First-principles data

## MnPd$_{6}$Al (#123), neutral C in an interstitial position (C$_{i}$), 32-atom cell, from the pure elements
SevenNet-l3i5 (machine-learned potential) results
ΔE$_{f}$: 1.3 eV

## Hf$_{2}$Mo$_{4}$CN$_{5}$ (#5), neutral C antisite on the N site (C$_{N}$) (site 2 of 3), 36-atom cell, from the pure elements
HSE results
remark: doubtful: it includes the strain energy of another functional's geometry
ΔE$_{f}$: 1.2 eV

## B2 CoGa, Al incorporated on the Co sublattice (Al$_{Co}$), 1 in 16
GGA-PBEsol results
substitutional energy: 1.4 eV

## CoPd$_{7}$ (#225), neutral Pd-site vacancy (V$_{Pd}$) (next to 12 Pd), 32-atom cell, Pd-rich
GGA-PBEsol results
ΔE$_{f}$: 1.4 eV

## Nb$_{2}$Cr$_{3}$Fe (#166), Sc incorporated on the Nb sublattice (Sc$_{Nb}$), 1 in 8
SOGGA results
remark: doubtful: it includes the strain energy of another functional's geometry
substitutional energy: 0.2 eV

## Ba4Rh2AuZn (P-6m2), (11-20) surface, 11.3 Å film
PET-OMat-S (machine-learned potential) results
specific surface energy: 0.4 J m⁻²

## CdZn$_{3}$S$_{2}$Te$_{2}$ (#156), (11$\bar{2}$0) surface plane, 6.2 Å film
HSE results
mean nearest-neighbour distance: 2.438 angstrom
z$_{max}$ − z$_{min}$ of the slab's atomic positions: 4.745 angstrom
separation of the closest pair of atoms: 2.258 angstrom

## MgIrRhAl (F-43m)
vdW-DF2 results
V/N: 15 A^3/atom

## Pd5Al6 (C2/m), (110) surface, 11.0 Å film
PET-MAD-S 1.6 (machine-learned potential) results
specific surface energy: 1.6 J m⁻²

## Nb$_{3}$Si$_{2}$ (#127), (101) surface plane, 7.7 Å film
HSE results
calculated band gap: 0.0 eV

## Ca$_{2}$Pd (#189), (10$\bar{1}$0) surface plane, 20.5 Å film
r²SCAN+SOC results
DOS near E$_{F}$ (about ±0.2 eV): 0.475 states/eV per atom

## Ca4SnGeTe6 (C2/m)
revTPSS results
remark: doubtful
electron band mass: 0.13 m₀

## NbVI$_{6}$ (#162)
r²SCAN+D3(BJ) results
largest on-site spin moment: 2.571 μ_B

## CaSiN2 (I-42d), neutral Si vacancy, 64-atom cell
HSE results
calculated largest energy gap near the Fermi level: 2.195 eV
calculated ε(lowest unoccupied) − ε(highest occupied): 1.591 eV
total spin moment per cell: 4 μ_B
largest on-site spin moment: 0.592 μ_B
measured: undoped CaSiN2 (Pbca): optical gap 4.5 eV (at an unstated temperature, by diffuse reflectance)

## MoRu$_{4}$Al$_{3}$ (#139), neutral Ru antisite on the Mo site (Ru$_{Mo}$), 32-atom cell, from the pure elements
r²SCAN+SOC results
ΔE$_{f}$: 1.6 eV

## La$_{3}$ZrO (#221)
MGGAC results
DOS near E$_{F}$ (about ±0.4 eV): 1.000 states/eV per atom

## ZrCu5Al7 (C2), neutral Al vacancy (next to 5 Al, 5 Cu and 2 Zr), 26-atom cell, from the pure elements
MACE-MPA-0 (machine-learned potential) results
ΔE$_{f}$: 1.3 eV

## AlB2-type ScB2 (P6/mmm)
LDA results
remark: doubtful: it includes the strain energy of another functional's geometry
enthalpy of formation: -0.9 eV/atom
measured: formation enthalpy -307 kJ/mol, or -1.061 eV/atom (AlB2 type, solution calorimetry)

## Hf$_{2}$Ta$_{2}$S$_{5}$Se$_{3}$ (#156), neutral Se antisite on the S site (Se$_{S}$) (site 5 of 5), 36-atom cell
optB88-vdW results
DOS near E$_{F}$ (about ±0.4 eV): 0.344 states/eV per atom

## Ti$_{8}$Ir$_{2}$Ga (#12), (110) surface plane, 8.2 Å film
r²SCAN-L results
vacuum work function: 3.4 eV

## HfMo$_{2}$N$_{3}$ (#182), neutral Mo-site vacancy (V$_{Mo}$) (site 2 of 2), 36-atom cell
r²SCAN results
average outward movement of the atoms coordinating the defect site: 0.059 angstrom
maximum atomic displacement in the host lattice: 0.233 angstrom

## Mg$_{2}$AgGaSe$_{4}$ (#121)
PET-OMat-S (machine-learned potential) results
second-order elastic constant C$_{44}$: 22.27 GPa
Voigt-Reuss-Hill Poisson ratio ν$_{VRH}$: 0.350
polycrystalline longitudinal sound velocity: 3.966 km s⁻¹
polycrystalline transverse sound velocity: 1.907 km s⁻¹
Θ$_{D}$ (elastic): 214.6 K

## TaSnS3Se (P3m1), neutral S vacancy (site 2 of 3), 24-atom cell, from the pure elements
LDA results
remark: doubtful: it includes the strain energy of another functional's geometry
ΔE$_{f}$: 1.9 eV

## IrAsTe (#31), (100) surface plane, 13.8 Å film
TM results
vacuum work function: 4.9 eV